First-principles data

Task: estimate the DFT (LDA) result for CdLu₂S₄ thiospinel.
Answer: calculated widest DOS gap near the Fermi level EF 0.796 eV and calculated E_gap (HOMO-LUMO) 0.796 eV
In the lab, it shows a band gap of 2.5 eV (powder, 300 K, optical).

Task: estimate the DFT-PBEsol result for AgInSn(112̄0) (P3m1) (film thickness 5.0 Å).
Answer: calculated VBM–CBM gap 0.00 eV

Task: estimate the DFT-PBE result for CdCu₂La₂(100) (Cmmm) (film thickness 8.7 Å).
Answer: surface energy per unit area 0.95 J/m^2

Task: estimate the PBE+D3(BJ) result for a nanosheet of MoSSe (P6₃mc) (number of layers: 2) (remark: doubtful).
Answer: electron affinity χ 3.60 eV

Task: estimate the HSE06@PBE result for ordered AlP₀.₅As₀.₅(110) (Pmn2₁) (film thickness 3.4 Å).
Answer: calculated VBM–CBM gap 3.47 eV

Task: estimate the rVV10 result for Br₂GeI₂Pb (P2/m).
Answer: average electron effective mass 0.34 m_0

Task: estimate the DFT-PBE result for FeB-type HfSi(010) (film thickness 3.8 Å).
Answer: surface energy per unit area 1.91 J/m^2

Task: estimate the MEAM (force field) result for Al₂Ni₃Ti(112̄0) (P3̄m1) (film thickness 4.1 Å).
Answer: surface energy per unit area 1.87 J/m^2

Q: What does MACE-MPA-0+D3(BJ) (machine-learned potential) give for SSe (C2) (remark: doubtful: it relaxed to a cell whose proportions differ from the given one's by over 8%)?
A: The Hill-averaged shear modulus GH is 6.43 GPa, the VRH Young's modulus is 17.02 GPa, the alloy formation energy referenced to the P3121 phases of selenium and sulfur is 42.01 meV per atom, the Poisson's ratio (Hill) is 0.323, the polycrystalline P-wave velocity is 2.696 km s⁻¹ and the polycrystalline transverse sound velocity is 1.379 km s⁻¹.

Q: What does DFT (r2SCAN) give for AlB2-type B₂Nb?
A: The V/N is 9.2 Å³/atom.

Task: estimate the DFT-PBE result for a neutral Si vacancy defect (site 1 of 2) in ordered Ge₀.₂₅Si₀.₇₅O₂ (P2/m) (48-atom simulation cell) (remark: doubtful: the moment doesn't fit the electron count, so bands are partly filled on this k-mesh).
Answer: total magnetic moment per cell 3.291 μ_B and maximum spin magnetic moment on a single atom 0.361 μ_B

Q: What does vdW-DF2 give for a nanosheet of HfSeTe (P3m1) (1-layer slab)?
A: The work function φ is 4.91 eV.

Task: estimate the DFT (r2SCAN) result for orthorhombic PW(001) (film thickness 12.5 Å).
Answer: density of states within about 0.2 eV of the Fermi energy 0.486 states/eV per atom

Q: What does DFT-PBE give for a neutral Nb-on-Li antisite in ilmenite-type LiNbO₃ (R3̄) (40-atom cell, μi = μi(pure element)) (remark: doubtful: it includes the strain energy of another functional's geometry)?
A: The E_f is 2.76 eV.

Task: estimate the WC result for MoNb(100) (Cmmm) (film thickness 6.5 Å).
Answer: work function φ 3.81 eV

Q: What does DFT (r2SCAN) give for a neutral Sb-on-Ga antisite (site 2 of 2) in Al₂Ga₃InSb₆ (Cm) (36-atom simulation cell)?
A: The mean radial shift ⟨Δr⟩ of the defect's first neighbours (negative if inward) is 0.267 Å and the greatest distance moved by any host atom is 0.356 Å.

Q: What does DFT-PBEsol give for BInPSb (P3m1)?
A: The unit-cell edge length a is 3.877 Å, the c is 6.598 Å, the mass per unit volume is 5.383 g/cm^3, the ⟨dNN⟩ is 2.198 Å and the smallest interatomic separation is 1.974 Å.

Task: estimate the RPBE result for MoP(112̄0) (P6̄m2) (film thickness 8.0 Å).
Answer: density of states within about 0.2 eV of the Fermi energy 0.882 states/eV per atom

Task: estimate the RPBE result for PtRh(112̄0) (R3̄m) (film thickness 6.8 Å).
Answer: work function φ 4.75 eV

Q: What does DFT-PBE give for N-site Si (next to 1 Ga) in ordered Sr₃Al₀.₅Ga₀.₅N₃ (P6̄) (1 of 12 replaced)?
A: The calculated E_gap (HOMO-LUMO) is 0.000 eV.

Task: estimate the DFT-PBEsol result for C₃GeSi₃Sn(010) (Cm) (film thickness 6.9 Å) (remark: doubtful).
Answer: work function φ 4.78 eV

Task: estimate the DFT-PBEsol result for ordered InAs₀.₅Sb₀.₅(112̄0) (P3m1) (film thickness 8.9 Å).
Answer: ionization energy 4.94 eV

Q: What does r²SCAN+D3(BJ) give for the (100) surface of In4AlP2As3 (I-4m2) (6.3 Å film)?
A: The ionization energy is 5.25 eV.

Task: estimate the DFT (r2SCAN) result for Cu₃LaPt₂ (P6/mmm).
Answer: V/N 16.8 Å³/atom